Formula	Symmetry	Theory	Remark	Result	expt.
1T-TiSe2	P-3m1	r2SCAN+D4	-	lattice constant a 3.548 Å; lattice constant c 6.144 Å	a = 3.535, c = 6.004 Å (octahedral)
KSb5S8	Pc	PBEsol	-	lattice constant a 8.158 Å; lattice constant b 19.286 Å; lattice constant c 11.857 Å; cell angle β 131.50 degrees	-
rhombohedral PrAlO3	-	r2SCANh	-	lattice constant a 5.341 Å; lattice constant c 12.967 Å	a = 5.334, c = 12.97 Å (rhombohedral, hexagonal cell)
L21 Cu2NiSn	-	PBEsol	-	lattice constant a 5.974 Å	a = 5.958 Å (Cu2MnAl type)
Fe3Al2Si3O12	Ia-3d	HSE06+D3	D3 may have made this false	lattice constant a 11.434 Å	a = 11.532 Å (almandite (garnet), 296 K, X-ray diffraction)
rock salt SrTe	-	AM05	-	lattice constant a 6.644 Å	a = 6.659 Å (rock-salt (B1))
skutterudite RhSb3	-	LAK	-	lattice constant a 9.498 Å	a = 9.232 Å (CoAs3 type)
Ir2S3	Pbcn	r2SCAN0	-	lattice constant a 8.442 Å; lattice constant b 5.988 Å; lattice constant c 6.135 Å	-
hexagonal CdS	-	MS2	-	lattice constant a 4.157 Å; lattice constant c 6.749 Å	a = 4.13, c = 6.74 Å (wurtzite, 300 K)
alpha-ThC2	-	HSE06+D3	-	lattice constant a 6.692 Å; lattice constant b 4.140 Å; lattice constant c 6.652 Å; cell angle β 103.02 degrees	a = 6.691, b = 4.231, c = 6.744 Å (monoclinic C2/c, powder, on the paper's own axes)
IrGe	Pnma	PBE	-	lattice constant a 5.597 Å; lattice constant b 3.632 Å; lattice constant c 6.321 Å	a = 5.6, b = 3.494, c = 6.287 Å (295 K, powder X-ray diffraction, on the paper's own axes)
HfPtSn	F-43m	r2SCAN+D3	-	lattice constant a 6.319 Å	a = 6.31 Å (diffraction)
Y3Sc2Al3O12	Ia-3d	vdW-DF3-opt2	-	lattice constant a 12.337 Å	a = 12.271 Å (garnet)
Ba2YInTe5	Cmc2_1	HSE06	-	lattice constant a 4.553 Å; lattice constant b 20.431 Å; lattice constant c 14.294 Å	a = 4.514, b = 20.087, c = 14.093 Å (153 K, X-ray diffraction, on the paper's own axes)
alpha-SrAl2O4	-	BEEF-vdW	-	lattice constant a 5.233 Å; lattice constant b 8.951 Å; lattice constant c 8.563 Å; cell angle β 93.53 degrees	a = 8.447, b = 8.816, c = 5.163 Å (diffraction, on the paper's own axes)
FeSi-type OsSi	-	HSE06	-	lattice constant a 4.735 Å	a = 4.729 Å (cubic)